Simulation summary

Q: What does HSE06 give for rhombohedral Sr3Cr2S8 in R-3m?
A: The largest single-site spin moment (m_max) is 1.736 μ_B.

Task: estimate the vdW-DF-cx result for CsVAs2O7 in C2 (+3% biaxial strain in the (010) plane).
Answer: largest single-site spin moment (m_max) 1.806 μ_B

Q: What does vdW-DF2 give for triclinic CuS2O7 in P-1?
A: The largest single-site spin moment (m_max) is 0.675 μ_B.

Q: What does mBEEF give for tetragonal ordered MnSe0.2Te0.8 in I-4m2 (ferromagnetic order)?
A: The largest single-site spin moment (m_max) is 4.496 μ_B.

Q: What does HSE06 give for rhombohedral RbAmO2F2 in R-3m ((11-20)-plane biaxial strain: +0.75%)?
A: The largest single-site spin moment (m_max) is 3.517 μ_B.

Q: What does rVV10 give for MnV5B8 in C2 (-1.5% biaxial strain in the (100) plane) (remark: doubtful)?
A: The largest single-site spin moment (m_max) is 0.025 μ_B.

Task: estimate the HISS result for UPS in I4/mmm.
Answer: largest single-site spin moment (m_max) 1.848 μ_B
As measured, UPS (ZrSiS type, P4/nmm) has an ordered moment of 1.6 μB (for U).

Task: estimate the rVV10 result for C6H18Cr2N12 in R-3 (-1.6% uniaxial strain along [1-100]).
Answer: largest single-site spin moment (m_max) 2.662 μ_B, strain energy per atom 0.165 meV per atom and axial stress under uniaxial loading (tensile positive) -0.346 GPa

Q: What does PBEsol+D3(BJ) give for Cu2CdSnO4 in C2?
A: The largest single-site spin moment (m_max) is 0.394 μ_B.

Q: What does WC give for monoclinic MnSbS2Br in C2/m ((001)-plane biaxial strain: -3%)?
A: The largest single-site spin moment (m_max) is 4.292 μ_B.

Task: estimate the PBEsol+SOC result for trigonal CsScMnI6 in P312 ((0001)-plane biaxial strain: -3%).
Answer: largest single-site spin moment (m_max) 4.288 μ_B and maximum absolute local orbital moment 0.030 μ_B

Q: What does HSEsol give for tetragonal La2MnZnAs2S2 in P-4m2 ((100)-plane biaxial strain: -0.5%)?
A: The largest single-site spin moment (m_max) is 4.222 μ_B.

Q: What does PBE+U give for cubic Gd4Ru7Ge6 in Im-3m?
A: The largest single-site spin moment (m_max) is 6.890 μ_B.

Task: estimate the AM05 result for ε-Fe3N (AFM ↑↓↑↓).
Answer: largest single-site spin moment (m_max) 1.420 μ_B and energy referenced to the calculation started from parallel spins 144.7 meV per Fe atom
Experimentally, Fe3N (P6322) has an ordered moment of 2.2 μB (powder, for Fe, 4.2 K, time-of-flight neutron diffraction).

Task: estimate the GGA-PBEsol result for cubic Mn3Si in Pm-3n.
Answer: largest single-site spin moment (m_max) 0.531 μ_B, VRH Poisson's ratio 0.315, longitudinal wave speed c_L in a polycrystal 7.492 km s⁻¹, polycrystalline transverse sound velocity 3.895 km s⁻¹ and Debye temperature derived from elastic moduli 590.7 K
As measured, Mn3Si (Fm-3m) has an ordered moment of 0.19 μB (single crystal, for Mn, single-crystal neutron diffraction).

Task: estimate the PBE+U result for orthorhombic Eu4Pd5P5 in Cmcm.
Answer: largest single-site spin moment (m_max) 6.700 μ_B